Simulation summary

| Formula | Symmetry | System | expt. | Functional | Result |
|---|---|---|---|---|---|
| ordered Zr$_{0.5}$Ti$_{0.5}$Si | P2$_1$/m | - | - | DFT (PBE) | volumetric mass density 4.934 g/cm^3; mean distance to the closest neighbouring atom 2.550 Å; unit-cell edge length a 5.183 Å; b lattice parameter 3.724 Å; unit-cell edge length c 6.811 Å; conventional-cell β 91.18 deg |
| VCr$_2$MoN$_4$ | Pmm2 | - | - | DFT (PBEsol) | volumetric mass density 7.493 g/cm^3; mean distance to the closest neighbouring atom 2.038 Å; unit-cell edge length a 2.723 Å; b lattice parameter 5.300 Å; unit-cell edge length c 4.714 Å; average distance from the V site to its 6 nearest neighbors 2.050 Å |
| V3RuCN3 | P3m1 | - | - | DFT (PBEsol) | volumetric mass density 7.239 g/cm^3; mean distance to the closest neighbouring atom 2.013 Å; unit-cell edge length a 2.763 Å; unit-cell edge length c 10.68 Å; average distance from the V site to its 6 nearest neighbors 2.052 Å |
| TaSi2CGe2 | Imm2 | - | - | DFT (PBEsol) | volumetric mass density 6.242 g/cm^3; mean distance to the closest neighbouring atom 2.167 Å; unit-cell edge length a 3.081 Å; b lattice parameter 3.887 Å; unit-cell edge length c 17.52 Å; average distance from the Ta site to its 2 nearest neighbors 2.093 Å |
| Al$_2$B$_2$N$_3$As | Amm2 | - | - | DFT (PBE) | volumetric mass density 3.163 g/cm^3; mean distance to the closest neighbouring atom 1.636 Å; unit-cell edge length a 2.899 Å; b lattice parameter 7.439 Å; unit-cell edge length c 9.374 Å; average distance from the As site to its 2 nearest neighbors 2.196 Å |
| HfZrTiTe6 | R3 | - | - | PBE+D3(BJ) | volumetric mass density 7.293 g/cm^3; mean distance to the closest neighbouring atom 2.806 Å; unit-cell edge length a 6.625 Å; unit-cell edge length c 19.47 Å; average distance from the Te site to its 3 nearest neighbors 2.838 Å |
| rutile-type WO$_2$ | - | - | WO2 (monoclinic, P21/c): density 10.82 g/cm³ (X-ray density) | DFT (r2SCAN) | volumetric mass density 10.76 g/cm^3; mean distance to the closest neighbouring atom 1.968 Å; unit-cell edge length a 4.979 Å; unit-cell edge length c 2.687 Å; average distance from the W site to its 6 nearest neighbors 2.025 Å |
| ScHO$_2$ | P2$_1$/m | - | ScHO2 (orthorhombic, Cmcm): density 3020 kg/m³ | r2SCAN+D3(BJ) | volumetric mass density 3.619 g/cm^3; mean distance to the closest neighbouring atom 1.534 Å; unit-cell edge length a 4.107 Å; b lattice parameter 3.334 Å; unit-cell edge length c 5.547 Å; conventional-cell β 109.7 deg |
| Pb$_3$ZrSn$_2$O$_9$ | Cmmm | - | - | DFT (r2SCAN) | volumetric mass density 8.743 g/cm^3; mean distance to the closest neighbouring atom 2.173 Å; unit-cell edge length a 5.797 Å; b lattice parameter 17.42 Å; unit-cell edge length c 4.116 Å; average distance from the Sn site to its 6 nearest neighbors 2.044 Å |
| TaIrO$_4$ | Cmmm | - | - | DFT (PBEsol) | volumetric mass density 10.84 g/cm^3; mean distance to the closest neighbouring atom 1.999 Å; unit-cell edge length a 6.510 Å; b lattice parameter 6.588 Å; unit-cell edge length c 3.124 Å; average distance from the Ir site to its 6 nearest neighbors 2.016 Å |
| AlInSb2 | F-43m | - | - | DFT-LDA | volumetric mass density 5.218 g/cm^3; mean distance to the closest neighbouring atom 2.682 Å; unit-cell edge length a 12.52 Å |
| ScGaZnO$_4$ | R3m | - | - | DFT (PBE) | volumetric mass density 4.946 g/cm^3; mean distance to the closest neighbouring atom 1.990 Å; unit-cell edge length a 3.313 Å; unit-cell edge length c 25.87 Å; average distance from the Sc site to its 6 nearest neighbors 2.161 Å |
| AlB2-type VB$_2$ | - | - | density 5.05 g/cm³, a = 2.998, c = 3.055 Å (C32 (AlB2 type)) | DFT (PBE) | volumetric mass density 5.117 g/cm^3; mean distance to the closest neighbouring atom 1.920 Å; unit-cell edge length a 2.996 Å; unit-cell edge length c 3.028 Å; average distance from the V site to its 12 nearest neighbors 2.299 Å |
| Sc2GaN3 | P4/mmm | - | - | DFT (PBEsol) | volumetric mass density 5.231 g/cm^3; mean distance to the closest neighbouring atom 2.169 Å; unit-cell edge length a 3.116 Å; unit-cell edge length c 13.19 Å; average distance from the Ga site to its 6 nearest neighbors 2.193 Å |
| PbZn$_3$S$_4$ | R3m | - | - | DFT (PBE) | volumetric mass density 4.738 g/cm^3; mean distance to the closest neighbouring atom 2.419 Å; unit-cell edge length a 3.915 Å; unit-cell edge length c 42.11 Å; average distance from the Zn site to its 4 nearest neighbors 2.379 Å |
| SrSeO$_4$ | F-43m | - | SrSeO4 (P21/c): density 4.25 g/cm³ | DFT (PBEsol) | volumetric mass density 3.687 g/cm^3; mean distance to the closest neighbouring atom 1.893 Å; unit-cell edge length a 7.461 Å; average distance from the Sr site to its 12 nearest neighbors 3.087 Å |
| TiNiCd | P-62m | - | - | DFT (PBEsol) | volumetric mass density 8.132 g/cm^3; mean distance to the closest neighbouring atom 2.641 Å; unit-cell edge length a 7.428 Å; unit-cell edge length c 2.808 Å; average distance from the Cd site to its 4 nearest neighbors 2.613 Å |
| Mn2SeTe | R3m | spins alternating (10-10) planes | - | DFT (PBEsol) | volumetric mass density 5.178 g/cm^3; mean distance to the closest neighbouring atom 2.499 Å |
| rock-salt CaTe | Fm-3m | - | density 4.33 g/cm³ (B1), a = 6.345 Å (rocksalt) | DFT (PBE) | volumetric mass density 4.251 g/cm^3; mean distance to the closest neighbouring atom 3.199 Å; unit-cell edge length a 6.399 Å; average distance from the Te site to its 6 nearest neighbors 3.199 Å |
| Y2MgSe4 | Fd-3m | - | a = 11.571 Å (powder XRD) | DFT (PBEsol) | volumetric mass density 4.479 g/cm^3; mean distance to the closest neighbouring atom 2.659 Å; unit-cell edge length a 11.54 Å; average distance from the Mg site to its 4 nearest neighbors 2.590 Å |
| ordered Sc$_{0.75}$In$_{0.25}$N | P2$_1$/m | - | - | DFT (PBE) | volumetric mass density 5.328 g/cm^3; mean distance to the closest neighbouring atom 2.250 Å; unit-cell edge length a 5.576 Å; b lattice parameter 3.239 Å; unit-cell edge length c 10.70 Å; conventional-cell β 99.64 deg |
| InN | P-6m2 | 3 GPa | InN (P63mc) at ambient pressure: density 6.81 g/cm³ (298 K) | DFT (PBE) | volumetric mass density 8.056 g/cm^3; mean distance to the closest neighbouring atom 2.374 Å; shortest In–X distance (X any atom) 2.374 Å |
| Fe2RuNi2 | I4mm | - | - | DFT (PBEsol) | volumetric mass density 9.710 g/cm^3; mean distance to the closest neighbouring atom 2.490 Å; unit-cell edge length a 2.532 Å; unit-cell edge length c 17.62 Å; average distance from the Ru site to its 12 nearest neighbors 2.550 Å |
| ordered Ga$_{0.75}$Al$_{0.25}$Sb | Amm2 | - | - | DFT-LDA | volumetric mass density 5.352 g/cm^3; mean distance to the closest neighbouring atom 2.627 Å |